Calculated properties

When Ga1 Y1 (Cmcm) is measured, a = 4.302, b = 10.86, c = 4.073 Å (on the paper's own axes).
Q: What does HSE give for Ga1 Y1 (space group Cmcm)?
A: The lattice constant a is 4.345 Å, the lattice constant b is 10.859 Å and the lattice constant c is 4.086 Å.

Task: estimate the revPBE result for B2 Co3 Y1 (space group P6/mmm).
Answer: net moment 0.00 μB/atom

Q: What does GGA-PBE give for Ca2CuO3 (space group Immm)?
A: The energy of formation is -2.17 eV/atom.

In the lab, B6 Eu1 (Pm-3m) shows a bulk modulus of 141 GPa.
Task: estimate the r2SCAN+D4 result for B6 Eu1 (space group Pm-3m).
Answer: bulk modulus 160 GPa